- trigonal TaMoN$_{2}$ in #156, neutral Mo vacancy (V$_{Mo}$) (site 1 of 2), relative to the pure elements, supercell of 32 atoms: PET-OMAD-S (machine-learned potential) formation energy 1.40 eV
- MgMnGe, slab cut parallel to the (001) plane, ca. 13 Å thick, outermost magnesium exchanged for cadmium: DFT-PBE maximum site-projected spin moment 2.150 μ_B
- tetragonal Mg$_{2}$CdZnO$_{4}$ in #99: DFT-PBEsol (remark: without LO-TO splitting) highest phonon wavenumber at q = 0 (without LO–TO splitting) 566 cm-1
- tetragonal KLaTi$_{2}$O$_{6}$(100) surface in #121, thickness t = 10.9 Å: DFT-PBEsol γ$_{surf}$ 0.95 J m⁻²
- rhombohedral Mg$_{3}$ZnO$_{4}$(11$\bar{2}$0) surface in #166, thickness t = 4.5 Å: r2SCAN+D4 electron affinity (EA) 3.38 eV
- trigonal zinc silicon nitride in #156: DFT-PBEsol B$_{0}$ 184 GPa
- AuGa2 in Fm-3m, (111) surface, 3.6 Å film: PET-OMat-S (machine-learned potential) γ$_{surf}$ 0.43 J m⁻²
- B1 magnesium oxide, Bi-for-Mg substitution (Bi$_{Mg}$), dopant: Bi, 6.25%: DFT-PBEsol a-axis lattice constant 4.320 Å, doped-site bond distance d$_{avg}$, averaged over the 6 nearest neighbours 2.340 Å, per-atom volume change ΔV/V$_{0}$ 8.091 %
- cubic Laves phase MgCu$_{2}$, neutral interstitial O (O$_{i}$), cell size N$_{atoms}$ = 24: DFT-PBE electronic density of states near the Fermi level (within about 0.4 eV) 0.328 states/eV per atom
- monoclinic Ge$_{2}$Sb$_{2}$S$_{5}$ in #8: DFT (LDA) enthalpy of formation -0.32 eV per atom
- orthorhombic WMoTe$_{4}$ in #59: DFT (r2SCAN) (remark: doubtful) CBM effective mass 0.48 m0
- rhombohedral CuTiO$_{2}$(11$\bar{2}$0) surface in #166, thickness t = 4.4 Å: DFT-PBE vacuum work function 3.49 eV
- rock-salt scandium nitride(001) surface in #225, thickness t = 13.6 Å: rev-vdW-DF2 vacuum work function 3.82 eV
- Ge4S7Se in P3m1: PBE+D3(BJ) a-axis lattice constant 3.430 Å, c-axis lattice parameter 23.14 Å
- B2 cobalt aluminide(110) surface in #221, thickness t = 4.0 Å: SevenNet-0 (machine-learned potential) γ$_{surf}$ 2.23 J m⁻²
- diamond cubic silicon(001) surface, H-terminated 13.6 Å slab: DFT-PBEsol electron affinity (EA) 3.99 eV
- BaHg in Pm-3m, neutral Ba vacancy, 32-atom cell: DFT (r2SCAN) mean outward displacement of first-shell atoms from the defect site 0.149 Å, largest host-atom relaxation distance 0.185 Å
- orthorhombic Hf$_{3}$ZrCN in #38: PET-OMat-S (machine-learned potential) volume per atom 16.1 Å³ per atom
- trigonal GaAlP$_{2}$(11$\bar{2}$0) surface in #156, thickness t = 3.9 Å: HSE06@PBE electron affinity (EA) 3.48 eV
- BC8 carbon, substitutional Al (Al$_{C}$), site fraction 1/32: DFT (r2SCAN) a-axis lattice constant 4.547 Å, doped-site bond distance d$_{avg}$, averaged over the 4 nearest neighbours 1.869 Å, per-atom volume change ΔV/V$_{0}$ 5.049 %
- tetragonal dicopper antimonide in #129: DFT-PBE volume per atom 16.7 Å³ per atom [measured: volume = 16.28 Å³/atom (diffraction)]
- orthorhombic FePI in #31, neutral antisite Fe on the P sublattice (Fe$_{P}$), relative to the pure elements, supercell of 24 atoms: DFT-PBEsol formation energy 2.70 eV
- Ag2TiWO6 in R3: MS2 enthalpy of formation -1.72 eV per atom
- tetragonal Ga$_{3}$AsSb$_{2}$(100) surface in #119, thickness t = 4.2 Å: DFT (LDA) electron affinity (EA) 4.31 eV